First-principles data

BeZn₄S₄Te (R3m), under uniaxial strain of -3.6% in the [112̄0] direction by r2SCAN+rVV10 → calculated direct band gap 0.320 eV
CdIn₂SnN₄ (I4̄2m), in the unit cell of CdIn₂GeN₄ by HSEsol → calculated direct band gap 0.783 eV
La₄Cu₄O₄SSe₃ (P4mm) by DD-RSH-CAM+SOC → calculated direct band gap 3.180 eV
Au₃VSe₄ (P4̄3m) by hybrid DFT (HSE06) → calculated direct band gap 1.564 eV
SnPb₂SiO₈ (Cmmm) by hybrid DFT (HSE06) → calculated direct band gap 1.269 eV
PbSiS₄ (I4̄) by DFT (LDA) (remark: doubtful: it relaxed to a cell whose proportions differ from the given one's by over 8%) → calculated direct band gap 0.827 eV
InGa₃N₄ (Pmm2) by hybrid DFT (HSE06) → calculated direct band gap 2.060 eV; vs lab value: InGa3N4 (alloy, P63mc): band gap = 2.55 eV (film, 105 nm, 295 K, optical transmission)
Y6ZnGeN8 (P-42m) by PBEsol+U → calculated direct band gap 0.395 eV
YAlO₃ (Imma) by hybrid DFT (HSE06) → calculated direct band gap 6.065 eV
NaIn₂GaCl₄ (P2/m) by OFR2 → calculated direct band gap 1.185 eV
NaIn₂GaI₄ (P2/m), under uniaxial strain of -1.5% in the [001] direction by hybrid DFT (HSE06) → calculated direct band gap 1.919 eV
InAl₂NP₂ (Imm2), (001)-plane biaxial strain: +3%, cell clamped out of plane by hybrid DFT (HSE06) → calculated direct band gap 1.561 eV
Ba₂H₃Br (P3̄m1), in the unit cell of Ba₂H₃I by HISS → calculated direct band gap 3.690 eV
LaLuO₃ (P6̄m2) by hybrid DFT (HSE06) → calculated direct band gap 3.543 eV, reciprocal of the direction-averaged inverse hole effective mass 1.628 mₑ; vs lab value: LaLuO3 (Pnma): optical gap = 5.6 eV (at an unstated temperature, on a single crystal)
In3AlAsSb3 (Amm2) by DFT (r2SCAN) (remark: doubtful: the gap is so narrow that the bands may be crossed or inverted) → calculated direct band gap 0.090 eV
Cd₆ZnS₇ (R3m) by DFT (r2SCAN) → calculated direct band gap 1.592 eV